{"formula": "tetragonal ordered Mg₀.₄Hg₀.₆O", "sg": "I4/mmm", "xc": "MACE-MPA-0 (machine-learned potential)", "wavenumber of the lowest-lying optical phonon at the Brillouin zone centre (negative if imaginary) [cm⁻¹]": -61.00}
{"formula": "Z-phase TaCrN", "sg": "P4/nmm", "xc": "HISS", "atomic volume [Å³/atom]": 10.8}
{"formula": "SnI2", "sg": "P3m1", "xc": "r2SCAN+rVV10", "remark": "without LO-TO splitting", "highest optical phonon frequency at Γ [cm⁻¹]": 152}
{"formula": "Li4NI", "sg": "R-3m", "xc": "r2SCAN", "computed direct band gap [eV]": 2.462}
{"formula": "Mo2C", "sg": "Pnnm", "case": "on the lattice of Nb2C", "xc": "PBEsol+DMFT", "largest lasting magnetic moment of any d shell in the paramagnetic regime [μ_B]": 0.112, "instantaneous d-shell moment (maximum over sites) [μ_B]": 1.776, "quasiparticle mass enhancement factor m*/m_b": 1.136}
{"formula": "tetragonal Co₂Ni₂GeSi", "sg": "P4mm", "case": "constrained to the Pd₂Ni₂GeSi lattice", "xc": "optB88-vdW", "density of electronic states g(E) within roughly 0.2 eV on either side of the Fermi level [states/eV per atom]": 1.336, "spin polarization near E_F [%]": -72.49, "largest single-site spin moment (m_max) [μ_B]": 0.868}
{"formula": "rhombohedral CsSbSTe", "sg": "R3m", "xc": "PBEsol+D3(BJ)", "mean electronic dielectric constant ε_∞": 10.89, "isotropically averaged refractive index n(λ → ∞)": 3.301}
{"formula": "Sr2CaPt3Si6", "sg": "C2/m", "xc": "r2SCAN", "formation enthalpy [eV per atom]": -0.77}
{"formula": "tetragonal Ta₂Pd", "sg": "P4/nmm", "xc": "HISS+SOC", "atomic volume [Å³/atom]": 16.9}
{"formula": "tetragonal SrBe₂PAs", "sg": "I4mm", "xc": "TM", "atomic volume [Å³/atom]": 17.2}
{"formula": "Cd2Cu", "sg": "I4/mmm", "xc": "TM", "atomic volume [Å³/atom]": 17.0}
{"formula": "rhombohedral Pb₄SSeTe₂", "sg": "R3m", "xc": "HLE17", "remark": "doubtful", "conduction-band effective mass [m_e]": 0.21}
{"formula": "monoclinic hafnium(IV) silicate", "sg": "P2₁/m", "experimental value": "HfSiO4 (I41/amd): volume 10.73 Å³/atom (diffraction)", "xc": "r2SCAN", "atomic volume [Å³/atom]": 10.6}
{"formula": "CdGa3", "sg": "P4/mmm", "case": "on the lattice of MgGa3", "xc": "PBEsol", "density of electronic states g(E) within roughly 0.2 eV on either side of the Fermi level [states/eV per atom]": 0.339, "Fermi-surface average of v_F [10⁵ m/s]": 14.02}
{"formula": "rhombohedral Mg₄ZnSe₂Te₃", "sg": "R3m", "xc": "PBEsol", "wavenumber of the lowest-lying optical phonon at the Brillouin zone centre (negative if imaginary) [cm⁻¹]": 23.70}
{"formula": "rhombohedral Sr₂Ir₃Au", "sg": "R-3m", "xc": "LDA", "remark": "doubtful: it includes the strain energy of another functional's geometry", "formation enthalpy [eV per atom]": -0.30}
{"formula": "orthorhombic CuAg", "sg": "Pmmn", "xc": "HSE06", "atomic volume [Å³/atom]": 15.1}
{"formula": "triclinic K₂InBiI₅Br", "sg": "P1", "xc": "PBEsol", "formation enthalpy [eV per atom]": -1.07}
{"formula": "monoclinic Na₂NiPd₂", "sg": "C2/m", "xc": "PET-OMat-S (machine-learned potential)", "atomic volume [Å³/atom]": 19.9}
{"formula": "tetragonal ordered Mg₀.₄Cd₀.₆Te", "sg": "I-4m2", "xc": "PBEsol", "remark": "doubtful", "ε(0)": 10.0}
{"formula": "tetragonal V₄WCr", "sg": "P4/mmm", "xc": "MS1", "computed E_gap [eV]": 0.00}
{"formula": "tetragonal B₂AsN", "sg": "P-4m2", "case": "+1% biaxial strain parallel to (001)", "xc": "GFN1-xTB (tight binding)", "computed direct band gap [eV]": 2.214}
{"formula": "YAsSe4", "sg": "P-1", "case": "at 0.5 GPa", "xc": "r2SCAN+D3(BJ)", "wavenumber of the lowest-lying optical phonon at the Brillouin zone centre (negative if imaginary) [cm⁻¹]": 53.67}
{"formula": "tetragonal lithium aluminum diselenide", "sg": "I-42d", "xc": "AM05", "atomic volume [Å³/atom]": 23.3}